First-principles data

We ran r2SCAN on Zr6O (C2/m, no. 12) and found that its volume per atom is 20.4 Å3/atom.

When BaMgSi (Pnma, no. 62) is calculated with HSE06 with spin-orbit coupling, the Eg,dir − Eg (HSE06+SOC) is 0.00 eV and the spin–orbit lowering of the HSE06 gap Eg is 0.01 eV.

When Na2VF6 (P-31m, no. 162) is calculated with r2SCAN+U (remark: the magnetic order is undecided), the maximum local moment m_max is 0.79 μ_B, the magnetisation μ0M is 0.10 T and the magnetic energy difference ΔE = E_other − EFM (lowest-energy other order) is 0.0 meV per magnetic atom.

We ran r2SCAN+U on Sr2MnFeO6 (Fm-3m, no. 225) and found that its density is 5.57 g/cm3, its ΔE vs. competing phases is 26 meV atom⁻¹ and its N(EF) is 0.31 per eV per atom.

We ran r2SCAN on Cs2KPbF6 (Fm-3m, no. 225) and found that its volume per atom is 21.6 Å3/atom.

We ran r2SCAN on Al3CrO6 (R3) and found that its maximum local moment m_max is 2.40 μ_B, its magnetisation μ0M is 0.00 T and its magnetic energy difference ΔE = E_other − EFM (lowest-energy other order) is -2 meV per magnetic atom.

When LuSn2NbO6 (R3m) is calculated with G₀W₀@r2SCAN, the minimum over k of Ec(k) − Ev(k) in r2SCAN-based G0W0 is 4.02 eV and the smallest vertical gap minus band gap by single-shot GW on r2SCAN orbitals is 0.00 eV.

We ran r2SCAN on ScMgB (P-3m1) and found that its ΔHf is -0.45 eV per atom.

We ran PBEsol+DMFT at 600 K on CaLaV2O6 (Imm2, no. 44) (double counting: following, kelvin: 600) and found that its relative DMFT spectral weight of the magnetic ions at the poorer gap edge (taken as 0 for no gap or a gap set by a wide band) is 0.0 %.

Measurements on La3Al (Pm-3m) find an electron–phonon coupling constant of 0.88 (single crystal, by McMillan's formula, McMillan equation). When La3Al (Pm-3m, no. 221) is calculated with linear response in PBEsol, the electron-phonon coupling strength is 1.64.

When K2P3 (Fmmm, no. 69) is calculated with r2SCAN, the magnetic moment is 0.00 μB/atom.

We ran r2SCAN+rVV10 on Cu2TaPN4 (I-4, no. 82) and found that its ΔHf is -0.53 eV per atom.

We ran HSE06 on NaCuSe2 (I-4m2, no. 119) and found that its calculated band-gap energy is 0.00 eV.

When Ba4Lu2Hf4O15 (P21) is calculated with HSE06, the calculated minimum vertical gap between the valence and conduction bands is 5.06 eV, the density is 8.61 g/cm3 and the ΔE vs. competing phases is 51 meV atom⁻¹.

We ran r2SCAN on Mg2PI (R-3m) and found that its r2SCAN electronic dielectric constant is 6.41.

When ScUHf2N4 (R3m, no. 160) is calculated with r2SCAN, the bulk modulus B0 is 231 GPa.

We ran PBE on Ti2SF (P63/mmc, no. 194) and found that its ΔHf is -1.39 eV per atom.

When Na2MgNi6O14 (C2, no. 5) is calculated with r2SCAN+rVV10, the volume per atom is 10.3 Å3/atom.

We ran HSE06 on NaLuO2 (P63/mmc, no. 194) and found that its calculated minimum vertical gap between the valence and conduction bands is 5.28 eV.

We ran r2SCANh on LiCuGa2Se4 (I-4) and found that its calculated minimum vertical gap between the valence and conduction bands is 2.08 eV, its density is 4.89 g/cm3 and its ΔE vs. competing phases is 4 meV atom⁻¹.

We ran r2SCAN on Li2PtSi (F-43m, no. 216) and found that its rigidity modulus is 52 GPa and its E-modulus is 134 GPa.

When CsLiAuSCl (Pnma) is calculated with HSE06, the calculated minimum vertical gap between the valence and conduction bands is 3.39 eV.

We ran PBEsol on Ta4MoC5 (I4/m, no. 87) (compare: mixture) and found that its GGA-PBEsol atomic volume is 10.80 Å3/atom and its PBEsol formation enthalpy ΔHf at 0 K is -0.524 eV per atom.

We ran r2SCAN+U on Li3Fe3Te2O12 (P1) and found that its calculated band-gap energy is 2.05 eV.